KMoAsCl2 in P-6m2; PBE; formation energy -0.80 eV atom⁻¹
HgMn4V3O12 in R-3; r2SCAN; largest single-site spin moment (m_max) 4.370 μ_B
NaCuCl2 in R-3m; PBEsol; computed band gap 1.47 eV
ScGe2SbS5, sheet, biaxial in-plane strain ε = -1%; HSE06 (remark: doubtful); electron affinity (EA) 5.33 eV
RhCuAl4 in I422; LDA (remark: doubtful); DOS within ~0.2 eV of E_F 0.366 states/eV per atom
Sn2Ge5Si5 in P3m1; r2SCAN (remark: doubtful: it includes the strain energy of another functional's geometry); formation energy 0.11 eV atom⁻¹
Al2AsN in Cm, +0.5% isotropic strain within the (010) plane; r2SCAN; average volume per atom 15.7 Å³/atom
TiSiO4 in Cmmm, +1.6% biaxial strain in the (010) plane; GW (G0W0@PBE); computed direct band gap 2.743 eV
V2NbN3 in P-6, +0.75% biaxial strain in the (0001) plane; LDA; DOS within ~0.2 eV of E_F 0.268 states/eV per atom; strain energy E_s 2.274 meV/atom; average in-plane stress (tensile positive) 5.322 GPa
Ca2TiSnO6 in P4/mmm, external pressure of 9 GPa; r2SCAN; average volume per atom 11.7 Å³/atom
Al, -1.2% isotropic strain within the (110) plane; PBEsol; average volume per atom 16.1 Å³/atom [lab value: unstrained Al (Fm-3m): volume 16.60 Å³/atom (diffraction)]
Pb2TiMnO6 in P4/mmm; LDA (remark: doubtful: it includes the strain energy of another functional's geometry); formation energy -2.16 eV atom⁻¹
Yb2SO in P4/mmm; PBEsol; average volume per atom 17.5 Å³/atom
Ag3CuCo2Sn2 in Amm2; PBEsol; magnetic moment 0.31 μ_B/atom
cubic SrF2 in Fm-3m, +0.8% isotropic strain within the (110) plane; PBEsol; crystal density 4.310 g/cc; average nearest-neighbour interatomic distance 2.497 Å; minimum first-shell distance around F 2.497 Å; maximum first-shell bond length around fluorine 2.513 Å; ε_zz (z normal to the (110) plane) -0.685 % [lab value: unstrained SrF2 (cubic, Fm-3m): density 4.277 g/cm³ (single crystal, 300 K)]
ordered In0.25Ga0.75N in P3m1; HSE03; computed band gap 1.18 eV [lab value: In0.25Ga0.75N (alloy, wurtzite, P63mc): band gap 2.71 eV (film, spectroscopic ellipsometry)]
Pb3SnO in Pm-3m; PBE; computed band gap 0.00 eV
HfSSe in P3m1, uniaxially strained by +2% along [11-20]; LDA (remark: without LO-TO splitting); maximum zone-center phonon frequency (no LO-TO splitting) 307 cm-1
HfTaSi2 in P4/mmm; rev-vdW-DF2; computed band gap 0.00 eV
Cs2AuBiBr6 in P4/mmm; SCAN (remark: doubtful); DOS within ~0.2 eV of E_F 0.145 states/eV per atom
SrPbTi2O6 in P4/mmm, +1.5% biaxial strain in the (001) plane; PBEsol (remark: doubtful); electron effective mass m* 0.63 m_e
beta-Si3N4, uniaxially strained by -1% along [0001]; PBEsol; average volume per atom 10.4 Å³/atom [lab value: unstrained Si3N4 (P63/m): volume 10.39 Å³/atom (150 K, diffraction)]
ordered Mg0.5Zn0.5Al2O4 in F-43m; MACE-MPA-0+D3(BJ) (machine-learned potential); Voigt–Reuss–Hill shear modulus 101.4 GPa; Young's modulus (Voigt–Reuss–Hill average) 261.0 GPa; stiffness matrix element C11 289.2 GPa; stiffness matrix element C12 161.3 GPa; stiffness matrix element C44 138.2 GPa
MoAl2 in Fm-3m; r2SCAN (remark: doubtful); magnetic moment 0.57 μ_B/atom
La11CrNi3Ge6 in Cm; PBE; average volume per atom 26.7 Å³/atom
SrAl2ZrO6 in R32; HSE06@PBE; computed band gap 5.52 eV
ordered AlAs0.125P0.125Sb0.75 in Amm2, [001]–[100] shear strain: +3.6%; PBEsol; strain energy E_s 4.379 meV/atom; shear stress 1.433 GPa
CoNiGeSi in P21, uniaxial [010] strain of +3%, laterally clamped; PBE; computed band gap 0.00 eV
Sc3Ni6Bi2Sb3 in Pmmn; PBE; formation energy -0.40 eV atom⁻¹
W2ReO9 in P-3m1; PBE; DOS within ~0.4 eV of E_F 0.142 states/eV per atom
CdNiTiTe4, sheet, +1% biaxial strain in its plane; WC; magnetic moment 0.00 μ_B/atom
ordered Si0.5Ge0.5 in I-4m2; r2SCAN+SOC; computed band gap 0.00 eV [lab value: Si0.5Ge0.5 (alloy, amorphous): optical gap 1.43 eV (film, hydrogenated a-Si,Ge:H, about 50 at.% Ge, magnetron sputtered, Tauc plot)]